Computed values

- HfWS2Te2 (P3m1): MS-PBEl (remark: doubtful: it includes the strain energy of another functional's geometry) formation energy -0.58 eV/atom
- IrCo5Ag2 (Amm2), +1% uniaxial strain along [001]: r²SCAN net magnetic moment 1.35 μB/atom
- Sr2HfTiSe6 (No. 99), P = 1 GPa: PET-MAD-S 1.6 (machine-learned potential) volume 27.2 Å³/atom
- KLiSn4Cl10 (I422): r²SCAN volume 26.9 Å³/atom
- tantalum phosphide (No. 187): RPA@r²SCAN formation energy -1.01 eV/atom
- LiIn5S4Se4 (No. 111), -2% axial strain in the [110] direction: PBEsol volume 25.7 Å³/atom
- plutonium diselenide (No. 129): r²SCAN volume 23.8 Å³/atom
- Nb2SnVS8 (Pmm2): r²SCAN-L (remark: doubtful) net magnetic moment 0.20 μB/atom
- Cr2Ga2SeS5 (Cm), spins alternating (001) planes: rev-vdW-DF2 calculated smallest direct gap 1.043 eV
- cadmium indate (No. 160), fixed CdGa2O4 cell: HSE06 mean distance to the nearest neighbour 2.024 Å, mean distance from the In site to its first shell of neighbours 2.056 Å
- Ag3In (No. 139), +1.6% axial strain in the [001] direction: BLYP volume 20.7 Å³/atom; vs measured: unstrained Ag3In (Pm-3m): volume 17.79 Å³/atom (diffraction)
- RbNa3Ga4H4 (Pm): PBEsol formation energy -0.14 eV/atom